According to r2SCAN+rVV10 with HSE06 band edges, a film of LaRh2(110) [Fd-3m] on ZrGeTe4(010) [Cmc21] (remark: this method failed a lab check: a barrier's change between two metals on one substrate) has a ΦBn of 0.158 eV and a ΦBp of 0.480 eV.
According to r2SCAN+rVV10 with HSE06 band edges, the PdSe(100) [P42/mbc]/BeO(10-10) [P63mc] heterojunction has a valence band step from BeO to PdSe of 3.08 eV and a conduction band step from BeO to PdSe of -5.61 eV.
At the r2SCAN+rVV10 level, Fm-3m Rb2Se(111) on Fm-3m CaF2(111) shows an ideal work of separation of 0.191 J/m^2, a minimum distance across the interface d_min of 2.74 Å and an interface dipole potential of -0.593 eV.
According to r2SCAN+rVV10, a film of YCo5(0001) [P6/mmm] on Sb2Te2Se(0001) [R-3m] has a minimum distance across the interface d_min of 2.55 Å and an interface dipole potential of 0.142 eV.
At the r2SCAN+rVV10 level, a film of Sb(0001) [R-3m] on Bi2O2Se(103) [I4/mmm] (remark: this method failed a lab check: work of separation) shows an ideal work of separation of 0.432 J/m^2.
At the r2SCAN+rVV10 with HSE06 band edges level, the RbAu(100) [Pm-3m]/BaSnO3(100) [Pm-3m] heterojunction, fit 2 shows a valence band step from BaSnO3 to RbAu of 1.83 eV and a conduction band step from BaSnO3 to RbAu of -0.569 eV.
At the r2SCAN level, Nd2ScSi2 (201) (P4/mbm, tetragonal) shows a workfunction of 3.51 eV.
According to r2SCAN+rVV10 with HSE06 band edges, a film of Pt(110) [Fm-3m] on LaTaO4(100) [P21/c] (remark: this method failed a lab check: a barrier's change between two metals on one substrate) has a ΦBn of 1.42 eV and a ΦBp of 3.58 eV.
At the r2SCAN+rVV10 with HSE06 band edges level, the PrNbO4(22-1) [C2/c]/AgCd2GaS4(010) [Pmn21] heterojunction (remark: 4f levels left out) shows a valence band step from AgCd2GaS4 to PrNbO4 of -1.44 eV and a conduction band step from AgCd2GaS4 to PrNbO4 of 1.57 eV.
According to r2SCAN+rVV10, P21/m V2O5(001) on Pnnm FeP2(010) has an ideal work of separation of 1.00 J/m^2, a minimum distance across the interface d_min of 1.54 Å and an interface dipole potential of 1.85 eV.
At the r2SCAN+rVV10 with HSE06 band edges level, the Sr3Sn2O7(100) [Cmcm]/SrSnO3(010) [Pnma] heterojunction shows a valence band step from SrSnO3 to Sr3Sn2O7 of -0.0418 eV and a conduction band step from SrSnO3 to Sr3Sn2O7 of 0.515 eV.
At the r2SCAN+rVV10 level, a film of VIr3(111) [Pm-3m] on Nb2O5(100) [C2/c] (remark: this method failed a lab check: work of separation) shows an ideal work of separation of 2.12 J/m^2.
According to r2SCAN+rVV10 with HSE06 band edges, a film of La(0001) [P63/mmc] on Y6WO12(11-20) [R-3] (remark: this method failed a lab check: a barrier's change between two metals on one substrate) has a ΦBn of 0.0872 eV and a ΦBp of 4.33 eV.
According to r2SCAN+rVV10, Fm-3m Pd(111) on Cmcm Ta3N5(001) (remark: this method failed a lab check: work of separation) has an ideal work of separation of 2.14 J/m^2.
At the r2SCAN+rVV10 level, Fm-3m SrO(100) on I4/mcm Ba3SiO5(001) shows an ideal work of separation of 0.586 J/m^2, a minimum distance across the interface d_min of 2.42 Å and an interface dipole potential of 0.567 eV.
At the r2SCAN+rVV10 level, a film of RhSi(110) [P213] on InP(110) [F-43m] shows a minimum distance across the interface d_min of 2.21 Å and an interface dipole potential of 0.593 eV.
According to r2SCAN+rVV10 with HSE06 band edges, the AlGaAs2(112) [P-4m2] [zincblende (110)]/LaGaO3(100) [Pnma] heterojunction has a valence band step from LaGaO3 to AlGaAs2 of 3.89 eV and a conduction band step from LaGaO3 to AlGaAs2 of 0.133 eV.
According to r2SCAN+rVV10 with HSE06 band edges, the ZnSb(100) [Pbca]/Ge(100) [Fd-3m] heterojunction has a valence band step from Ge to ZnSb of -0.149 eV.
According to r2SCAN+rVV10, a film of K3As(0001) [P63/mmc] on Si(111) [Fd-3m] has a minimum distance across the interface d_min of 2.40 Å.
At the HSE06 with r2SCAN's spin-orbit shift level, the Bi2Te2Se/GeI2 vdW heterojunction shows a calculated Eg(GeI2) of 2.66 eV.
At the r2SCAN+rVV10 level, a film of TaAs2(20-1) [C2/m] on Ta2Se3(10-1) [P21/m], fit 2 shows an ideal work of separation of 0.607 J/m^2, a minimum distance across the interface d_min of 2.94 Å and a contact potential difference Φ(TaAs2) − Φ(Ta2Se3) of 0.655 eV.
At the r2SCAN level, HfCuGeAs (102) (P4/nmm, tetragonal) shows a surface energy per unit area of 1.23 J/m^2.
According to r2SCAN+rVV10, a film of Re(0001) [P63/mmc] on GaSe(0001) [P63/mmc], fit 2 has a minimum distance across the interface d_min of 2.60 Å and an interface dipole potential of 0.905 eV.
At the r2SCAN level, aluminum containing dissolved oxygen at 500 kelvin shows a GB segregation free energy of -0.231 eV, a GB segregation energy at the energetically preferred site of -0.207 eV and a volume change per solute atom of 9.61 Å³.
According to r2SCAN+rVV10, a film of MoP(10-10) [P-6m2] on Ag2O(110) [Pn-3m] has a minimum distance across the interface d_min of 1.56 Å and an interface dipole potential of 0.641 eV.
At the r2SCAN+rVV10 with HSE06 band edges level, monolayer phosphorene on Cd(10-10) (remark: this method failed a lab check: a barrier's change between two contacts, against spectra) shows a ΦBn of 0.290 eV and a ΦBp of 1.23 eV.
According to r2SCAN+rVV10, a film of Ca3AsN(100) [Pnma] on SrTiO3(110) [Pm-3m] has an ideal work of separation of 0.947 J/m^2, a minimum distance across the interface d_min of 2.17 Å and an interface dipole potential of -1.73 eV.
According to r2SCAN+rVV10 with HSE06 band edges, the BaAgSb(10-10) [P63/mmc]/Si(111) [Fd-3m] heterojunction has a valence band step from Si to BaAgSb of 0.846 eV and a conduction band step from Si to BaAgSb of 0.0856 eV.
At the r2SCAN+rVV10 level, P2/c GdTaO4(001) on P63mc ZnO(11-20) shows an ideal work of separation of 2.03 J/m^2, a minimum distance across the interface d_min of 1.93 Å and an interface dipole potential of 0.715 eV.
At the r2SCAN+rVV10 level, a film of YSe(100) [Fm-3m] on GaSb(100) [F-43m] (remark: this method failed a lab check: work of separation) shows an ideal work of separation of 0.975 J/m^2.
According to r2SCAN, Nb4AlC3 (P63/mmc) has a shear modulus of 154 GPa and a tensile modulus of 376 GPa. As measured, it has a shear modulus of 127 GPa and a Young's modulus of 306 GPa.
According to r2SCAN+rVV10, Pt(111) on LiYF4(101) (scheelite type) has an interlayer distance at the interface of 2.28 Å.